Computed values

Within DFT-PBE, a neutral La vacancy in LaYAl2O6 [R32] (40-atom cell) is found to have a calculated width of the largest electronic gap close to EF of 4.575 eV and a calculated gap between the highest occupied and lowest unoccupied levels of 0.000 eV.

Within r²SCAN+rVV10, N substituting for P (site 1 of 3) in Al2PAs [P3m1] (1 in 12) is found to have a calculated width of the largest electronic gap close to EF of 0.969 eV and a calculated gap between the highest occupied and lowest unoccupied levels of 0.969 eV.

A neutral Lu monovacancy (V_Lu) in LuAl3O6 [R3] (40 atoms per supercell) was studied in mBJ, where its calculated width of the largest electronic gap close to EF equals 4.817 eV and its calculated gap between the highest occupied and lowest unoccupied levels equals 1.528 eV.

Within DFT-PBEsol, WCrSe4 [P-6m2] is found to have a calculated width of the largest electronic gap close to EF of 0.331 eV and a calculated gap between the highest occupied and lowest unoccupied levels of 0.331 eV.

Experiment gives WMoS2Se2 (alloy, P63/mmc) an optical gap of 1.74 eV (nanostructure, UV-Vis absorbance). A Cr-on-Mo substitution (Cr_Mo) in WMoS2Se2 [P-6m2] (on 1 of 4 sublattice sites) was studied in LAK (remark: doubtful), where its calculated width of the largest electronic gap close to EF equals 0.291 eV and its calculated gap between the highest occupied and lowest unoccupied levels equals 0.291 eV.

In the lab, WO3 (P21/c) shows a band gap of 2.8 eV (n-type). Within DFT (r2SCAN), WO3 [Pmmn] (under -1% of biaxial strain in the (100) plane) is found to have a calculated width of the largest electronic gap close to EF of 0.937 eV and a calculated gap between the highest occupied and lowest unoccupied levels of 0.937 eV.

In the lab, Si0.5Ge0.5 (alloy, amorphous) shows an optical gap of 1.45 eV (film, hydrogenated a-Si,Ge:H, about 50 at.% Ge, glow discharge, Tauc plot). Within PBE0, SiGe [P3m1] is found to have a calculated width of the largest electronic gap close to EF of 2.088 eV and a calculated gap between the highest occupied and lowest unoccupied levels of 2.088 eV.

Si substituting for Ga (site 1 of 2) in InGa2Al3As6 [Pm] (1 in 4) was studied in RPBE+D3, where its calculated width of the largest electronic gap close to EF equals 0.497 eV and its calculated gap between the highest occupied and lowest unoccupied levels equals 0.000 eV.

A neutral Te monovacancy (V_Te) in MoSeTe [P-6m2] (24 atoms per supercell) was studied in PBE0@PBE (remark: doubtful: the step to a band edge, which was taken from another method's bands, may not hold here), where its calculated width of the largest electronic gap close to EF equals 1.315 eV and its calculated gap between the highest occupied and lowest unoccupied levels equals 1.315 eV.

Experimentally, GaN (P63mc) has a band gap of 3.42 eV (wurtzite, 300 K). GaN was studied in HSE06@PBE, where its calculated width of the largest electronic gap close to EF equals 3.203 eV and its calculated gap between the highest occupied and lowest unoccupied levels equals 3.203 eV.

Al3PSb2 [I-4m2] was studied in PBEsol0, where its calculated width of the largest electronic gap close to EF equals 2.094 eV and its calculated gap between the highest occupied and lowest unoccupied levels equals 2.094 eV.

Measurements on undoped LiTaO3 (R3c) find a band gap of 4.7 eV. A N-on-O substitution (N_O) in LiNbO3-type LiTaO3 (8.33% N-doped) was studied in DFT (r2SCAN), where its calculated width of the largest electronic gap close to EF equals 1.624 eV and its calculated gap between the highest occupied and lowest unoccupied levels equals 0.934 eV.

In experiments on undoped MgSiN2 (Pna21), the band gap is 5.6 eV (X-ray emission and absorption). A neutral Si vacancy in orthorhombic MgSiN2 [Pna21] (32-atom cell) was studied in HSEsol, where its calculated width of the largest electronic gap close to EF equals 2.579 eV, its calculated gap between the highest occupied and lowest unoccupied levels equals 1.145 eV, its net spin magnetic moment per cell equals 4 μB and its highest spin magnetic moment among all atomic sites equals 0.583 μB.

Within DFT (r2SCAN), a Bi-on-Ge substitution (Bi_Ge) (4-fold site) in Ge5SiN8 [R-3m] (on 1 of 10 sublattice sites) (remark: doubtful) is found to have a calculated width of the largest electronic gap close to EF of 0.521 eV.

In experiments on ZnTe (P63mc), the band gap is 2.3 eV (nanostructure, micro-photoluminescence of single nanowires at room temperature). A Bi-on-Te substitution (Bi_Te) in wurtzite ZnTe [P6_3mc] (on 1 of 18 sublattice sites) was studied in hybrid DFT (HSE06), where its calculated width of the largest electronic gap close to EF equals 1.626 eV, its calculated gap between the highest occupied and lowest unoccupied levels equals 0.034 eV and its highest spin magnetic moment among all atomic sites equals 0.284 μB.

Within PBE0, a neutral Si monovacancy (V_Si) (site 1 of 2) in HfZrSi2O8 [I-4m2] (36 atoms per supercell) is found to have a calculated width of the largest electronic gap close to EF of 3.587 eV, a calculated gap between the highest occupied and lowest unoccupied levels of 0.542 eV, a net spin magnetic moment per cell of 4 μB and a highest spin magnetic moment among all atomic sites of 0.868 μB.

When undoped SnS2 (hexagonal, P-3m1) is measured, the band gap is 2.3 eV. Within HSE06@PBE, a neutral S interstitial (S_i) in 2H-SnS2 [P-3m1] (biaxial ε∥ = +1% on (0001), 27 atoms/cell) is found to have a calculated width of the largest electronic gap close to EF of 1.206 eV and a calculated gap between the highest occupied and lowest unoccupied levels of 1.206 eV.

Experimentally, undoped SiO2 (quartz, P3121) has a band gap of 9.0 eV (approximate). N substituting for O in alpha-quartz SiO2 [P3221] (1 in 18) was studied in DFT (r2SCAN), where its calculated width of the largest electronic gap close to EF equals 3.882 eV and its calculated gap between the highest occupied and lowest unoccupied levels equals 1.803 eV.

Zn3SSe2 [P3m1] was studied in DFT-PBE, where its calculated width of the largest electronic gap close to EF equals 1.458 eV and its calculated gap between the highest occupied and lowest unoccupied levels equals 1.458 eV.

As measured, MgGeN2 (Pna21) has a band gap of 4.28 eV (film, optical transmittance). Within mBJ, the neutral H interstitial (H_i) in MgGeN2 [R-3m] (28 atoms per supercell) is found to have a calculated width of the largest electronic gap close to EF of 3.391 eV and a calculated gap between the highest occupied and lowest unoccupied levels of 0.000 eV.

Within DFT-PBE, GaAlN2 [P3m1] is found to have a calculated width of the largest electronic gap close to EF of 2.981 eV and a calculated gap between the highest occupied and lowest unoccupied levels of 2.981 eV.

Within rev-vdW-DF2, a neutral Cd interstitial (Cd_i) in Cd3Hg3STe5 [Cm] (36 atoms per supercell) is found to have a calculated width of the largest electronic gap close to EF of 0.335 eV and a calculated gap between the highest occupied and lowest unoccupied levels of 0.335 eV.

Within DFT (LDA), an Al-on-Zn substitution (Al_Zn) (site 1 of 2) in Mg2ZnO3 [P3m1] (on 1 of 6 sublattice sites) is found to have a calculated width of the largest electronic gap close to EF of 1.668 eV and a calculated gap between the highest occupied and lowest unoccupied levels of 0.000 eV.

A neutral F monovacancy (V_F) in Tl2SiF6 [Fm-3m] (36 atoms per supercell) was studied in HSE06@PBE, where its calculated width of the largest electronic gap close to EF equals 4.217 eV, its calculated gap between the highest occupied and lowest unoccupied levels equals 0.850 eV, its net spin magnetic moment per cell equals 1 μB and its highest spin magnetic moment among all atomic sites equals 0.129 μB.